Calculations on orthorhombic Ag3BrI2 (Imm2, No. 44) with r2SCAN meta-GGA yield a volume of 33.8 Å3/atom.
Calculations on Sr3IrO6 (C2/m) with DFT (PBEsol) yield a volume of 14.7 Å3/atom.
Calculations on Mg2LaPt (Cmcm) with r2SCAN meta-GGA yield a volume of 23.5 Å3/atom.
With WC, we obtain for LaAgS2O8 (P-3m1) a volume of 14.8 Å3/atom.
With DFT (PBEsol), we obtain for monoclinic Mg2Zn2SnSiO8 (C2/m, No. 12) a volume of 10.8 Å3/atom.
Calculations on monoclinic CaCr2O6 (C2/m, No. 12) with r2SCAN meta-GGA yield a volume of 14.2 Å3/atom.
With DFT (PBEsol), we obtain for monoclinic Sc4ZnSeS2 (P2/m, No. 10) a volume of 18.3 Å3/atom.
Experimentally, NpRh3 (Pm-3m) has a volume of 16.41 Å³/atom (diffraction). Calculations on NpRh3 (R-3m) with r2SCAN meta-GGA (remark: doubtful) yield a volume of 16.2 Å3/atom.
Calculations on pyrite-type SnN2 with DFT (PBEsol) yield a volume of 11.0 Å3/atom.
Calculations on Sr2Bi2O2Te3 (C2/m) with r²SCAN+D4 yield a volume of 28.1 Å3/atom.
Calculations on trigonal MgCd2S3 (P-3m1, No. 164) with DFT (PBEsol) yield a volume of 19.0 Å3/atom.
With PBEsol+D3, we obtain for In3GaSb4 (Fmm2) a volume of 32.9 Å3/atom.
Calculations on tetragonal RuRhNi2 (I-4m2, No. 119) with PET-OMat-S (machine-learned potential) yield a volume of 12.3 Å3/atom.
Calculations on orthorhombic CoRh3Cu4Al8 (Imm2, No. 44) with DFT (PBEsol) yield a volume of 12.9 Å3/atom.
With HSE06 hybrid DFT, we obtain for orthorhombic ordered K1.75Na0.25O (Imm2, No. 44) a volume of 24.6 Å3/atom.
Calculations on tetragonal Nb3W (P4/mmm, No. 123) with SOGGA yield a volume of 16.8 Å3/atom.